Q: What does r²SCAN give for AlB4NAs4 [R3m] (at 5 GPa)?
A: The length of lattice vector a is 3.326 Å, the lattice constant c is 41.65 Å, the D_calc is 4.792 g/cm³, the average nearest-neighbor distance ⟨dNN⟩ is 1.957 Å and the d_avg (As site to first-shell neighbours) is 2.042 Å.

Task: estimate the GGA-PBEsol result for orthorhombic Ag3NbS2Se2 [Cmm2].
Answer: length of lattice vector a 8.295 Å, b 8.675 Å, lattice constant c 6.002 Å, D_calc 4.910 g/cm³ and average nearest-neighbor distance ⟨dNN⟩ 2.427 Å

Q: What does GGA-PBEsol give for orthorhombic TaNb2Cr2N5 [Imm2]?
A: The length of lattice vector a is 3.033 Å, the b is 4.247 Å, the lattice constant c is 15.18 Å, the D_calc is 9.185 g/cm³ and the average nearest-neighbor distance ⟨dNN⟩ is 2.108 Å.

Task: estimate the r²SCAN result for orthorhombic RbKS [Pnma].
Answer: length of lattice vector a 8.246 Å, b 5.004 Å, lattice constant c 9.464 Å, D_calc 2.664 g/cm³ and average nearest-neighbor distance ⟨dNN⟩ 3.216 Å

Experiment gives unstrained Fe (Im-3m) a density of 7800 kg/m³ (purified). Experiment gives unstrained Fe (α, Im-3m) a = 2.87 Å.
Task: estimate the GGA-PBEsol result for bcc Fe (-1.6% axial strain in the [111] direction).
Answer: length of lattice vector a 2.777 Å, D_calc 8.660 g/cm³, average nearest-neighbor distance ⟨dNN⟩ 2.373 Å, min. Fe–1NN distance 2.373 Å, first-shell Fe bond distance (max.) 2.416 Å and ⟨ε⊥⟩ 0.403 %

Task: estimate the GGA-PBEsol result for cubic Ba2NbMoO6 [Fm-3m] (under 10 GPa pressure) (remark: not the ground state).
Answer: length of lattice vector a 7.956 Å, D_calc 7.378 g/cm³ and average nearest-neighbor distance ⟨dNN⟩ 2.151 Å

Experimentally, unstrained ZrTe (P-6m2) has a = 3.763, c = 3.862 Å (diffraction).
Q: What does r²SCAN give for WC-type ZrTe (+1.5% axial strain in the [1-100] direction)?
A: The length of lattice vector a is 3.847 Å, the lattice constant c is 3.850 Å, the D_calc is 7.436 g/cm³, the average nearest-neighbor distance ⟨dNN⟩ is 2.928 Å, the min. Te–1NN distance is 2.928 Å and the first-shell Te bond distance (max.) is 2.937 Å.

Q: What does r2SCAN+rVV10 give for orthorhombic CuAg3Mo2Te8 [F222] (ε_biax = +1% in the (010) plane)?
A: The length of lattice vector a is 11.97 Å, the b is 11.94 Å, the lattice constant c is 12.27 Å, the D_calc is 6.056 g/cm³, the average nearest-neighbor distance ⟨dNN⟩ is 2.610 Å and the min. Ag–1NN distance is 2.733 Å.

When unstrained B (phase not stated) is measured, the density is 2.34 g/cm³ (298 K). When unstrained B (α-rhombohedral, R-3m) is measured, a = 4.91, c = 12.57 Å.
Q: What does HSE give for α-B [R-3m] (-1.6% axial strain in the [11-20] direction)?
A: The length of lattice vector a is 4.870 Å, the lattice constant c is 12.51 Å, the D_calc is 2.540 g/cm³, the average nearest-neighbor distance ⟨dNN⟩ is 1.711 Å, the min. B–1NN distance is 1.663 Å and the first-shell B bond distance (max.) is 1.998 Å.

When S (Fddd) at ambient pressure is measured, the density is 2.06 g/cm³ (specific gravity).
Task: estimate the HSE06+D3 result for orthorhombic S [Cmcm] (under 3 GPa pressure).
Answer: length of lattice vector a 9.120 Å, b 4.939 Å, lattice constant c 3.759 Å, D_calc 2.515 g/cm³, average nearest-neighbor distance ⟨dNN⟩ 1.856 Å and min. S–1NN distance 1.856 Å

As measured, CoGa (Pm-3m) has a = 2.875 Å (B2).
Task: estimate the r²SCAN result for B2 CoGa.
Answer: length of lattice vector a 2.844 Å, D_calc 9.286 g/cm³, average nearest-neighbor distance ⟨dNN⟩ 2.463 Å, min. Co–1NN distance 2.463 Å and first-shell Co bond distance (max.) 2.463 Å

Task: estimate the GGA-PBEsol result for hexagonal LaGdNi4Ga2 [P-6m2] (under 8 GPa pressure).
Answer: length of lattice vector a 4.066 Å, lattice constant c 8.742 Å, D_calc 8.892 g/cm³, average nearest-neighbor distance ⟨dNN⟩ 2.486 Å, min. Gd–1NN distance 2.659 Å and first-shell Gd bond distance (max.) 3.137 Å

Experiment gives NS (P21/c) a = 4.485, b = 3.767, c = 8.452 Å (143 K, on the paper's own axes) and a density of 2.24 g/cm³ (monoclinic, 291 K).
Q: What does rev-vdW-DF2 give for NS [P21/c]?
A: The length of lattice vector a is 4.360 Å, the b is 3.719 Å, the lattice constant c is 8.222 Å, the D_calc is 2.385 g/cm³, the average nearest-neighbor distance ⟨dNN⟩ is 1.655 Å and the conventional unit cell angle β is 105.8 degrees.

Q: What does r²SCAN give for trigonal HfVMo2N4 [P3m1]?
A: The length of lattice vector a is 2.886 Å, the lattice constant c is 11.21 Å, the D_calc is 9.804 g/cm³, the average nearest-neighbor distance ⟨dNN⟩ is 2.151 Å, the min. N–1NN distance is 2.080 Å and the first-shell N bond distance (max.) is 2.255 Å.

When Nb5Ge3 (W5Si3 type, I4/mcm) at ambient pressure is measured, a = 10.146, c = 5.136 Å and the density is 8.55 g/cm³ (X-ray density).
Task: estimate the r²SCAN result for tetragonal Nb5Ge3 [I4/mcm] (under 10 GPa pressure).
Answer: length of lattice vector a 6.587 Å, lattice constant c 11.82 Å, D_calc 8.836 g/cm³, average nearest-neighbor distance ⟨dNN⟩ 2.591 Å, min. Ge–1NN distance 2.499 Å and first-shell Ge bond distance (max.) 2.955 Å

In experiments on Br (Cmce), a = 6.657, b = 4.554, c = 8.707 Å (170 K, diffraction, on the paper's own axes). In experiments on Br2 (solid, Cmce) at ambient pressure, the density is 4.05 g/cm³ (solid).
Q: What does HSE06+D3 give for orthorhombic Br [Cmce] (under 1 GPa pressure)?
A: The length of lattice vector a is 6.845 Å, the b is 4.275 Å, the lattice constant c is 8.627 Å, the D_calc is 4.205 g/cm³, the average nearest-neighbor distance ⟨dNN⟩ is 2.307 Å and the min. Br–1NN distance is 2.307 Å.

Task: estimate the r2SCAN+rVV10 result for rhombohedral Ge6SnTe8 [R-3].
Answer: length of lattice vector a 9.741 Å, lattice constant c 16.94 Å, D_calc 5.637 g/cm³, average nearest-neighbor distance ⟨dNN⟩ 2.733 Å, min. Sn–1NN distance 2.967 Å and first-shell Sn bond distance (max.) 2.967 Å

Task: estimate the r²SCAN result for orthorhombic Zr4N3 [Cmmm].
Answer: length of lattice vector a 6.478 Å, b 9.169 Å, lattice constant c 3.264 Å, D_calc 6.970 g/cm³, average nearest-neighbor distance ⟨dNN⟩ 2.264 Å and min. N–1NN distance 2.249 Å

Experimentally, unstrained YB6 (CaB6 type, Pm-3m) has a = 4.101 Å and a density of 3.67 g/cm³.
Task: estimate the r²SCAN result for YB6 [Pm-3m] (+2% uniaxial strain along [111]).
Answer: length of lattice vector a 4.096 Å, D_calc 3.717 g/cm³, average nearest-neighbor distance ⟨dNN⟩ 1.823 Å, min. B–1NN distance 1.630 Å, first-shell B bond distance (max.) 1.746 Å and ⟨ε⊥⟩ -0.794 %

Task: estimate the GGA-PBEsol result for tetragonal Bi8O8Te3S [P4/mmm].
Answer: length of lattice vector a 5.566 Å, lattice constant c 12.47 Å, D_calc 9.523 g/cm³ and average nearest-neighbor distance ⟨dNN⟩ 2.531 Å

Task: estimate the r²SCAN result for orthorhombic La4PSbAs2 [Cmmm].
Answer: length of lattice vector a 8.858 Å, b 12.51 Å, lattice constant c 4.415 Å, D_calc 5.826 g/cm³, average nearest-neighbor distance ⟨dNN⟩ 3.086 Å and min. Sb–1NN distance 3.208 Å

Q: What does r2SCAN+rVV10 give for tetragonal CO2 [P42/mnm] (initially P42/mnm) (remark: doubtful)?
A: The length of lattice vector a is 4.193 Å.

Experimentally, Ga2Se3 (Cc) has a = 6.66 Å (diffraction structure determination, on the paper's own axes).
Q: What does r²SCAN give for beta-Ga2Se3 [Cc] (+1% uniaxial strain along [001])?
A: The length of lattice vector a is 6.732 Å, the b is 11.77 Å, the lattice constant c is 6.757 Å, the D_calc is 4.944 g/cm³, the average nearest-neighbor distance ⟨dNN⟩ is 2.387 Å and the min. Se–1NN distance is 2.337 Å.

Q: What does r²SCAN give for V2NiAl2B2 [Cmmm] (-2% biaxial strain in the (001) plane)?
A: The length of lattice vector a is 2.899 Å, the b is 16.32 Å, the lattice constant c is 3.061 Å, the D_calc is 5.414 g/cm³, the average nearest-neighbor distance ⟨dNN⟩ is 2.133 Å and the min. V–1NN distance is 2.214 Å.

Task: estimate the r²SCAN result for rhombohedral Al5As2Sb3 [R-3m] (+1% axial strain in the [0001] direction).
Answer: length of lattice vector a 3.833 Å, lattice constant c 50.45 Å, D_calc 5.043 g/cm³, average nearest-neighbor distance ⟨dNN⟩ 2.725 Å, min. Al–1NN distance 2.644 Å and first-shell Al bond distance (max.) 2.908 Å

Q: What does r²SCAN give for rhombohedral CuIn2Bi [R3m]?
A: The length of lattice vector a is 4.384 Å, the lattice constant c is 17.81 Å, the D_calc is 8.437 g/cm³, the average nearest-neighbor distance ⟨dNN⟩ is 2.740 Å, the min. Bi–1NN distance is 2.793 Å and the first-shell Bi bond distance (max.) is 3.223 Å.

In the lab, FePd3 (AuCu3 type, Pm-3m) shows a = 3.854 Å (296 K, partially ordered, 12% Pd on Fe sites, X-ray powder diffraction).
Task: estimate the r²SCAN result for L12 FePd3 [Pm-3m] (spins ferromagnetic).
Answer: length of lattice vector a 3.863 Å, D_calc 10.81 g/cm³ and average nearest-neighbor distance ⟨dNN⟩ 2.731 Å

Q: What does r²SCAN give for hexagonal Ti3Ru2In3 [P-62m]?
A: The length of lattice vector a is 7.274 Å, the lattice constant c is 3.078 Å, the D_calc is 8.124 g/cm³ and the average nearest-neighbor distance ⟨dNN⟩ is 2.733 Å.

Q: What does r2SCAN+rVV10 give for rhombohedral Nb4WSe10 [R3m] (ε_biax = +3% in the (0001) plane)?
A: The length of lattice vector a is 3.534 Å, the lattice constant c is 94.97 Å, the D_calc is 6.523 g/cm³, the average nearest-neighbor distance ⟨dNN⟩ is 2.610 Å, the min. W–1NN distance is 2.583 Å and the first-shell W bond distance (max.) is 2.586 Å.

Task: estimate the r²SCAN result for tetragonal Ti5Ni3 [P4/mmm] (ε_biax = -2.4% in the (001) plane).
Answer: length of lattice vector a 2.904 Å, lattice constant c 13.35 Å, D_calc 6.128 g/cm³, average nearest-neighbor distance ⟨dNN⟩ 2.589 Å, min. Ti–1NN distance 2.542 Å and first-shell Ti bond distance (max.) 3.503 Å

Task: estimate the HSE result for monoclinic Cu4Zn2SnGeSe8 [C2] (under 1 GPa pressure) (remark: doubtful: the cell may not be fully relaxed).
Answer: length of lattice vector a 7.989 Å, b 11.21 Å, lattice constant c 7.996 Å, D_calc 5.603 g/cm³, average nearest-neighbor distance ⟨dNN⟩ 2.419 Å and volume strain εV -1.893 %

Q: What does HSE give for Ag2CdSiS2Se2 [C2] (-1.6% biaxial strain in the (001) plane)?
A: The length of lattice vector a is 12.91 Å, the b is 5.592 Å, the lattice constant c is 5.787 Å, the D_calc is 5.059 g/cm³, the average nearest-neighbor distance ⟨dNN⟩ is 2.323 Å and the min. Cd–1NN distance is 2.589 Å.